DFT results

BaAl2S4 in Cccm | DD-r²SCANH with spin-orbit coupling | computed band gap 5.65 eV; vs measured: BaAl2S4 (cubic, Pa-3): band gap 4.1 eV
CsH2AsO4 (cesium dihydrogen arsenate) in Fdd2 | r²SCAN | computed least direct gap 4.87 eV
MgRuGe2 in Cmcm | a learned potential, on a structure that the potential relaxed and DFT didn't | volume by a learned potential, on a structure that it relaxed and DFT didn't 15.68 Å³ per atom | formation energy by a learned potential, on a structure that it relaxed and DFT didn't -0.303 eV per atom | energy above rivals by a learned potential, on a structure that it relaxed and DFT didn't 65 meV per atom
W2CCl2 in P-3m1 | r²SCAN+rVV10 | net magnetic moment 0.00 μB/atom
Co2VO4 in I41/amd | r²SCAN+U+rVV10 | largest atomic moment 2.59 μB | magnetisation 0.80 T | lead of parallel spins over the best other order 8 meV per magnetic atom; vs measured: Co2VO4 (spinel, Fd-3m): saturation moment per atom 0.03 μB (4.2 K)
Mn4CuAl3 in I4/mmm | r²SCAN | density 5.64 g/cm³ | energy above competing phases 53 meV/atom | cohesive energy 3.66 eV/atom | states at Fermi level 0.56 per eV per atom
Th3ReSi4Cl in P-3m1 | r²SCAN+rVV10 | net magnetic moment 0.00 μB/atom
Fe2SiSe4 in I-42m | r²SCAN | largest atomic moment 3.28 μB | magnetisation 0.00 T | lead of parallel spins over the best other order -86 meV per magnetic atom; vs measured: Fe2SiSe4 (olivine-type orthorhombic, Pnma): ordered moment 4.04 μB (for Fe, 80 K, powder neutron diffraction)
WReBeC2 in R-3m | r²SCAN | density 13.99 g/cm³ | energy above competing phases 65 meV/atom | cohesive energy 7.05 eV/atom | states at Fermi level 0.19 per eV per atom
YbGa2 in P63/mmc | r²SCAN | bulk modulus 65 GPa
Al2IrO6 in P-31m | r²SCAN | formation energy -2.08 eV/atom
RbClO4 (rubidium perchlorate) in P42/nmc | HSE | computed band gap 7.63 eV